Calculated properties

SrRuO3 in Pnma, +2.25% shear strain between [010] and [100] / DFT (PBEsol) / mean distance to the nearest neighbour: 2.073 Å / shortest distance from Ru to its first shell of neighbours: 1.974 Å / longest distance from Ru to its first shell of neighbours: 1.985 Å
I1 O1 Y1 in R$\bar{3}$m, biaxially strained by -2.4% in the (0001) plane / SevenNet-l3i5+D3(BJ) (machine-learned potential) / volume: 22.3 Å³/atom
B12 Sc1 in Fm$\bar{3}$m, under 3 GPa / r2SCAN meta-GGA / lattice constant a: 7.371 Å / density: 2.897 g/cm³ / mean distance to the nearest neighbour: 1.763 Å / shortest distance from Sc to its first shell of neighbours: 2.738 Å / longest distance from Sc to its first shell of neighbours: 2.738 Å / change in volume: -1.296 %; vs measured: B12 Sc1 (Fm-3m) at ambient pressure: a = 7.402 Å (diffraction); B12 Sc1 (cubic, Fm-3m) at ambient pressure: density = 2.836 g/cm³ (X-ray density)
As2 Fe1 V1 in Pmc2$_1$, uudd state / TM / density of states within about 0.4 eV of the Fermi level: 0.738 states/eV per atom / largest spin moment on one atom: 1.373 μB / energy relative to the parallel start: 18.26 meV per Fe atom
Cu1 Ir1 Ti1 W1 in Pm / DFT (PBEsol) / volume: 14.3 Å³/atom
Ge1 Pt3 in Imma / HSE06 hybrid DFT (remark: doubtful: the average over energy may be far from the value at the Fermi level itself, and can even change the other way) / density of states within about 0.4 eV of the Fermi level: 0.219 states/eV per atom
Ag4 Pt1 Sc5 in P4/mmm / SCAN (remark: doubtful) / density of states within about 0.2 eV of the Fermi level: 0.686 states/eV per atom
Co4 Pd1 Sc5 in P4/mmm, biaxially strained by -3% in the (001) plane / HSE06 hybrid DFT / theoretical band gap: 0.00 eV
Mo1 Ta1 in Pm$\bar{3}$m / HSE12s / density of states within about 0.2 eV of the Fermi level: 0.611 states/eV per atom / mean Fermi velocity: 7.855 10⁵ m/s
stannite Ag$_2$ZnSiSe$_4$, biaxially strained by -1% in the (001) plane / HSE06 hybrid DFT / lattice constant a: 5.534 Å / lattice constant c: 12.64 Å / density: 5.363 g/cm³ / mean distance to the nearest neighbour: 2.404 Å / shortest distance from Ag to its first shell of neighbours: 2.654 Å / longest distance from Ag to its first shell of neighbours: 2.654 Å
Au2 In1 Pd1 in P3m1, -0.75% uniaxial deformation along [11$\bar{2}$0] / DFT (PBEsol) / density of states within about 0.2 eV of the Fermi level: 0.355 states/eV per atom / mean Fermi velocity: 7.544 10⁵ m/s / energy relative to the unstrained cell: -0.010 meV/atom / uniaxial stress, positive in tension: 0.005 GPa
C1 Ga1 Rh3 in Pm$\bar{3}$m / HSE06 hybrid DFT / energy of formation: -0.31 eV/atom